DFT results

GGA-PBEsol gives CdO₃Zn₂ (#156) an atomic volume of 13.2 A^3/atom.
HSE06@PBE predicts that MgO₆Sn₂Zn (#146) ((0001)-plane biaxial strain: +3.6%, cell clamped out of plane) has a calculated band gap of 3.19 eV.
MACE-MPA-0 (machine-learned potential) predicts that NaO₃Ti₂ (#164) (ε_[11-20] = -3.6%, uniaxial) has a strain energy of 5.661 meV atom⁻¹ and a σ_uniaxial (tensile > 0) of -4.682 GPa.
r2SCAN meta-GGA gives Lu2IrNi (Fm-3m) (on the lattice of Dy2IrNi) a density of electronic states g(E) within roughly 0.2 eV on either side of the Fermi level of 0.507 states/eV per atom, a ⟨v_F⟩ of 6.334 10⁵ m/s and a highest spin moment of any atom of 0.000 Bohr magnetons.
GGA-PBE gives AuCs₂O₆Pt (#225) (pressure: 5 GPa) a density of electronic states g(E) within roughly 0.2 eV on either side of the Fermi level of 1.115 states/eV per atom.
HSE06@PBE predicts that Ga2AlN3 (P3m1) (+1% biaxial strain in the (11-20) plane) has a calculated direct band gap of 3.574 eV. Measurements on Ga2AlN3 (alloy, P63mc) find a band gap of 4.09 eV (film, photoluminescence peak).
GFN1-xTB (tight binding) gives a 2D sheet of Mo₄S₆SeTe (strained -1.5% along both in-plane axes) a strain energy of 4.325 meV atom⁻¹ and a mean normal membrane stress (tension positive) of -1.515 N/m.
PET-OMat-S (machine-learned potential) predicts that FeLi₃N₂ (#72) has a Voigt–Reuss–Hill shear modulus of 67.15 GPa, a VRH-averaged elastic modulus E of 163.1 GPa, a Poisson's ratio (Hill) of 0.214, a polycrystalline longitudinal sound velocity of 7.598 km/s, a speed of sound (shear waves, polycrystal) of 4.582 km/s and a Debye temperature (elastic) of 723.6 K.